DFT results

[derived from a Pourbaix diagram (r2SCAN+U, with tabulated energies of ions and oxides)] BiMnO(AsO4) (space group P-1): largest driving force per Mn atom to decompose in water at pH 0 from 1.23 to 1.8 V = 2.62 eV
[derived from a Pourbaix diagram (r2SCAN+rVV10, with tabulated energies of ions and oxides)] MnWO4 (space group P2/c): largest driving force per Mn atom to decompose in water at pH 0 from 1.23 to 1.8 V = 2.01 eV
[derived from a Pourbaix diagram (r2SCAN+U, with tabulated energies of ions and oxides)] Mn2Nb2O9 (space group P1): largest driving force per Mn atom to decompose in water at pH 0 from 1.23 to 1.8 V = 0.93 eV
[derived from a Pourbaix diagram (r2SCAN+rVV10, with tabulated energies of ions and oxides)] MnTaO₄ (space group P-1): largest driving force per Mn atom to decompose in water at pH 0 from 1.23 to 1.8 V = 1.43 eV
[derived from a Pourbaix diagram (r2SCAN+U, with tabulated energies of ions and oxides)] MnWO₅ (space group P-1): largest driving force per Mn atom to decompose in water at pH 0 from 1.23 to 1.8 V = 1.16 eV
[derived from a Pourbaix diagram (r2SCAN+U, with tabulated energies of ions and oxides)] MnNbO₄ (space group C2/m): largest driving force per Mn atom to decompose in water at pH 0 from 1.23 to 1.8 V = 1.55 eV
[derived from a Pourbaix diagram (r2SCAN+U, with tabulated energies of ions and oxides)] BiMnTeO₆ (space group C2/c): largest driving force per Mn atom to decompose in water at pH 0 from 1.23 to 1.8 V = 1.25 eV